DFT results

Within r2SCAN, AuSc6Sb2 (P-62m) is found to have a volume per atom of 23 Å^3/atom.
Within r2SCAN, CuAc2SbS5 (Cmc21) is found to have a volume per atom of 24 Å^3/atom.
Within r2SCAN, GaZr2Y2Sb (I4mm) is found to have a volume per atom of 25 Å^3/atom.
Within r2SCAN, SnZnAu6Ba2 (C2/m) is found to have a volume per atom of 26 Å^3/atom.
Within r2SCAN+rVV10, ZrCuKTeSe2 (Cmcm) is found to have a volume per atom of 26 Å^3/atom.
Within r2SCAN, A15 triniobium germanide is found to have a volume per atom of 17 Å^3/atom. Experimentally, it has a volume of 17.25 Å³/atom (diffraction).
Ni12ZrB6 (R-3m) was studied in r2SCAN, where its volume per atom equals 10 Å^3/atom.
LaCaBa2Se4 (P2/m) was studied in r2SCAN+rVV10, where its volume per atom equals 31 Å^3/atom.
GeV2S4 (C2/m) was studied in r2SCAN, where its volume per atom equals 18 Å^3/atom.
Sr2NiH6 (Cmce) was studied in r2SCAN, where its volume per atom equals 11 Å^3/atom.
Pu3RbI8 (R-3m) was studied in r2SCAN+rVV10, where its volume per atom equals 45 Å^3/atom.
Within r2SCAN, LuK3Ge2O7 (P63/mmc) is found to have a volume per atom of 17 Å^3/atom.
dihydropentaborane (P21/c) was studied in r2SCAN+rVV10, where its volume per atom equals 9 Å^3/atom.
Within r2SCAN, CuY2Ca (P4/mmm) is found to have a volume per atom of 29 Å^3/atom.
Within r2SCAN, Nb2MnFe5B2 (P4/mbm) is found to have a volume per atom of 11 Å^3/atom.
Ir2Co (P-62m) was studied in r2SCAN, where its volume per atom equals 13 Å^3/atom.